Computed values

cubic zirconium nitride; CHGNet 0.3.0 (machine-learned potential); bulk modulus 220 GPa [observed: bulk modulus 249 GPa (cubic rocksalt)]
Cu2VOF4 (Cmcm); r²SCAN; maximum local spin moment 1.910 Bohr magnetons
MgCdSe2 (I-42d); MACE-MPA-0 (machine-learned potential); C44 22.52 GPa
gamma-copper iodide, +2% isotropic strain within the (111) plane; GGA-PBE; volume 29.2 Å3/atom [observed: unstrained CuI (F-43m): volume 29.08 Å³/atom (diffraction)]
Cu2Ga3Al3 (P-4m2), 20 GPa; GGA-PBEsol; lattice constant a 3.714 Å; c lattice constant 7.515 Å; D_calc 6.683 g/cm^3; ⟨d_NN⟩ 2.626 Å; minimum first-shell distance around Al 2.626 Å; first-shell Al bond distance (max.) 2.644 Å
trigonal tellurium (P3221), +1.6% isotropic strain within the (0001) plane; rev-vdW-DF2; volume 34.1 Å3/atom [observed: unstrained Te (P3221): volume 33.77 Å³/atom (diffraction)]
c-boron phosphide, +0.75% isotropic strain within the (001) plane; GW (G0W0@PBEsol); calculated min. direct gap 4.165 eV [observed: BP (F-43m): smallest direct gap 4.25 eV (film, photo- and electroreflectance)]
TiSiO4 (F-43m); WC; ΔH_f -2.88 eV atom⁻¹
Ti4CrMoN6 (C2/m); HSE; maximum local spin moment 2.273 Bohr magnetons
safflorite (cobalt diarsenide) (Pnnm), under uniaxial strain of -1% in the [100] direction; GGA-PBEsol; DOS near E_F (about ±0.2 eV) 0.343 states/eV per atom
MgCdSn2O6 (R3); GGA-PBE; lattice constant a 5.450 Å; c lattice constant 14.63 Å; D_calc 6.221 g/cm^3; ⟨d_NN⟩ 2.091 Å
Cd5Se4Te (I-4m2); PET-MAD-S 1.6 (machine-learned potential); bulk modulus 45 GPa
SnSi3O8 (C2/m), under uniaxial strain of -1% in the [010] direction; HSE06@PBE; calculated min. direct gap 5.154 eV
Li5AgCl6 (C2/m); DFT-LDA; ΔH_f -1.76 eV atom⁻¹
HfGeO4 (hafnium germanate) (Cmmm); SevenNet-0 (machine-learned potential); min. optical phonon freq. at Γ (imag. as negative) 133.3 1/cm
Y3Au3Sb4 (I-43d), +2.4% biaxial strain in the (001) plane, other dimensions held; r²SCAN; harmonic mean of the directional hole effective masses 0.816 m_e; strain energy 16.21 meV per atom; ⟨σ_∥⟩ (tension positive) 4.222 GPa
AgSb (P63/mmc); r²SCAN (remark: doubtful: it includes the strain energy of another functional's geometry); ΔH_f 0.13 eV atom⁻¹
MoSi2C3 (P3m1), +1.5% biaxial strain in the (0001) plane; GGA-PBEsol; volume 11.4 Å3/atom
LaPb3 (Pm-3m); SCAN (remark: doubtful: the k-mesh, or the interpolation on it, may be too coarse); DOS near E_F (about ±0.2 eV) 0.567 states/eV per atom; Fermi-surface average of v_F 5.839 10⁵ m/s
Li2NbSbO6 (R3); mBJ; calculated electronic band gap 4.08 eV
Sc2Ge2Te5 (P-3m1); B3LYP; calculated min. direct gap 1.536 eV
K2NiO2 (I4/mmm), ε_biax = -3% in the (001) plane, all other strains zero; GGA-PBEsol; calculated electronic band gap 0.55 eV
In2Al4N5P (P3m1), ε_biax = +1% in the (0001) plane, all other strains zero; PET-MAD-S 1.6 (machine-learned potential); strain energy 2.813 meV per atom; ⟨σ_∥⟩ (tension positive) 3.293 GPa
CoPdSi2 (P21); GGA-PBE (remark: doubtful: it includes the strain energy of another functional's geometry); ΔH_f -0.32 eV atom⁻¹
LaPd5 (P6/mmm), +3% isotropic strain within the (0001) plane; r²SCAN; lattice constant a 5.508 Å; c lattice constant 4.350 Å; D_calc 9.747 g/cm^3; ⟨d_NN⟩ 2.775 Å; minimum first-shell distance around Pd 2.694 Å; first-shell Pd bond distance (max.) 2.754 Å [observed: unstrained LaPd5 (P6/mmm): a = 5.3, c = 4.431 Å (diffraction)]
Mn6SnBi (P-6m2); GGA-PBE; magnetic moment 1.30 μB/atom
cubic perovskite potassium niobate, +3% isotropic strain within the (001) plane; GW (G0W0@PBE); calculated min. direct gap 2.740 eV
TiTaO4 (Pmn21), -1% isotropic strain within the (100) plane; GGA-PBE; magnetic moment 0.10 μB/atom
CaMnPb2 (I-4m2); DFT-LDA; DOS near E_F (about ±0.2 eV) 0.711 states/eV per atom; maximum local spin moment 4.171 Bohr magnetons
orthorhombic CsAgCl2; optB88-vdW; harmonic mean of the directional hole effective masses 1.414 m_e
Si2GeO6 (C222), at 20 GPa; GGA-PBEsol; volume 9.8 Å3/atom
TiZn2Ge (P4/mmm); SevenNet-0 (machine-learned potential); min. optical phonon freq. at Γ (imag. as negative) 76.33 1/cm